Calculated properties

cubic Ni2TaAl (space group Fm-3m)
functional: r2SCAN+rVV10
formation energy: -0.5 eV atom⁻¹

orthorhombic Li4Ba3Bi4 (space group Immm)
functional: r2SCAN+rVV10, from the Fermi surface
direction-averaged plasma frequency: 1.34 eV

tetragonal Tm12Fe3In2 (space group I4/mmm)
functional: DFT (r2SCAN)
bulk modulus: 56 GPa

olivine-type Mg2GeS4
functional: r2SCAN+rVV10
bulk modulus: 60 GPa

Ag2InGaSe4 (space group I-4)
functional: strained cells' levels (r2SCAN, without spin-orbit coupling)
deformation potential Ξ of the conduction band: 4.6 eV

tetragonal LaNbO4 (space group I4_1/a)
functional: DFT (r2SCAN)
r2SCAN Boltzmann-transport lattice thermal conductivity κ_l along the best-conducting direction at 300 K: 3.48 W/(m K)

ScRh2Sn2 (space group Pmmn)
functional: DFT (r2SCAN)
formation energy: -0.8 eV atom⁻¹

rhombohedral MgZrO3 (space group R3c)
functional: AMSET without the carriers' screening of phonons (r2SCAN's bands fitted to HSE06's, with spin-orbit coupling)
thermoelectric power from AMSET for 10¹⁹ holes/cm³ at 900 K: 700 uV/K
polar optical phonon scattering rate of holes in the pure crystal at 900 K: 836.0 per ps
relative contribution of polar optical phonons to hole scattering in the pure crystal at 900 K: 90 %

Sr3Zn4Al2 (space group C2/m), (001) surface
functional: DFT (r2SCAN)
WF: 2.5 eV

InGeTe3 (space group P-31m)
functional: r2SCAN+rVV10
net magnetic moment μ: 0.0 Bohr magnetons per atom

monoclinic Ba3Cu4Sb4 (space group C2/m)
functional: Ziman's formula (on r2SCAN's electron-phonon coupling, with PBEsol's spin-orbit correction)
(1/ρ)(dρ/dT) of the phonon-limited resistivity at 300 K in r2SCAN with any SOC correction: 0.340 % per K

trigonal Bi2Te (space group P-3m1)
functional: r2SCAN+rVV10
theoretical band gap: 0.0 eV

orthorhombic SrMgAg2 (space group Pnma)
functional: DFT (r2SCAN)
density ρ: 5.34 g/cc
energy relative to the most stable decomposition products: 34 meV/atom
cohesive energy (E_coh): 2.53 eV atom⁻¹
DOS at the Fermi level: 0.43 per eV per atom

tetragonal NaAuF4 (space group I4/mcm)
functional: PBE0
remark: without LO-TO splitting
highest phonon wavenumber at q = 0 (without LO–TO splitting): 597 cm-1

triclinic Ni7PdSi8 (space group P-1)
functional: DFT (r2SCAN)
net magnetic moment μ: 0.0 Bohr magnetons per atom

rosiaite-type SrSb2O6
functional: r2SCAN+rVV10
volume per atom: 14 Å^3/atom
lab value: volume = 14.35 Å³/atom (294 K, diffraction)